According to PW91, Al3RuCo2 in P-3m1 (remark: doubtful: it includes the strain energy of another functional's geometry) has a mixing energy relative to RuAl and CoAl in the Pm-3m structure of -16.70 meV per atom.

At the DFT-LDA level, In substituting for Pb (InPb) in ordered Sn0.5Si1.5Ge3Pb in P31m (1 of 6 replaced) shows a computed gap between the highest occupied and lowest unoccupied levels of 0.000 eV.

At the GGA-PBE level, a (1 1 0) slab of CoLiO2 in P4/mmm (4.2 Å thick film) shows an E_surf of 0.35 J m-2.

According to PET-OMat-S (machine-learned potential), the (001) surface of NaTl in Fd-3m (17.3 Å film) has an E_surf of 0.32 J m-2.

According to r2SCAN meta-GGA, GaAl4Sb5 in Cm has an a of 7.559 angstrom, a unit cell dimension b of 21.84 angstrom and a unit-cell parameter c of 4.365 angstrom.

Measurements on PbS (Fm-3m) find a = 5.94 Å (300 K). According to GGA-PBE, galena (PbS) in Fm-3m has an a of 6.004 angstrom.

According to DFT-LDA, a sheet of 2H-WTe2 in P63/mmc (2 layers) has an energy of cleavage of 0.36 J m-2.

According to revPBE, ordered Mg0.2Zn0.8O in R3m has a formation energy from the elements of -1.64 eV/atom.

At the vdW-DF-C09 level, a (11-20) slab of AlWN2 in P3m1 (9.0 Å thick film) shows a density of states within about 0.2 eV of the Fermi energy of 0.270 states/eV per atom.

At the HSE06@PBE level, Li4OI2 in I4/mmm shows a computed electronic band gap of 5.33 eV.

According to r2SCAN meta-GGA, Ti3CN2 in Immm (remark: doubtful: it includes the strain energy of another functional's geometry) has a formation energy from the elements of -1.68 eV/atom.

At the GGA-PBE level, Au4Pb2As2PSb in Cm shows an average volume per atom of 26.3 Å3/atom.

In experiments on bulk SnS2 (P-3m1), the smallest direct gap is 2.88 eV (optical measurement). According to HSE06 hybrid DFT, a sheet of 2H-SnS2 in P-3m1 (2 layers) has a computed Eg (direct) of 2.611 eV.

At the revTPSS level, a neutral N vacancy (VN) in Nb2TaN3 in P-62m (36-atom cell, chemical potentials of the pure elements) (remark: doubtful: it includes the strain energy of another functional's geometry) shows an energy of formation of 4.50 eV.

According to GGA-PBEsol, In substituting for Si (InSi) (site 5 of 7) in ordered Sn0.125Si0.875C in Cm (1 of 14 replaced) (remark: doubtful) has a cell spin magnetic moment of 0.085 μ_B and a highest spin moment of any atom of 0.017 μ_B.

At the DFT-LDA level, a freestanding sheet of Mo6Li2P3Cl3 in Pm (2-layer-thick film) shows a computed electronic band gap of 0.00 eV.